| Formula | Space group | Functional | Volume [Å³ per atom] | experiment |
|---|---|---|---|---|
| BaScO2 | P4/nmm | DFT-r2SCAN | 17.6 | - |
| CsC8Te | P-1 | DFT-r2SCAN | 20.2 | - |
| Na12V4O15(O2) | P1 | DFT-r2SCAN | 14.5 | - |
| LiCaMg4Cr4Si5O20(AsO4) | C2 | r2SCAN+U | 10.1 | - |
| Ca2Hg5Cd5O10(OH)2Cl2 | R3m | HSE06+D3 | 16.1 | - |
| BaAl4 | Imma | DFT-r2SCAN | 23.8 | - |
| LiGdH2O | Pnma | DFT-r2SCAN | 10.3 | - |
| Mg24Zn7RuO32 | Pm-3m | DFT-r2SCAN | 9.4 | - |
| Ti26Pd27Sn25 | R3 | DFT-r2SCAN | 19.5 | - |
| Li4BeO3 | Cccm | DFT-r2SCAN | 8.0 | - |
| PbZn2GeO6 | R3 | DFT-r2SCAN | 11.0 | - |
| Cs2NaGaAs2 | Ibam | HSE06+D3 | 29.0 | - |
| MgNiTi3SnO10 | P-1 | DFT-HSE06 | 10.8 | - |
| Y2CdGa3Ge | Cmcm | DFT-r2SCAN | 21.0 | - |
| tetragonal BiOBr | - | DFT (LDA) | 19.8 | volume = 20.64 Å³/atom (diffraction) |
| Pt2B | P63/mmc | DFT-r2SCAN | 12.8 | - |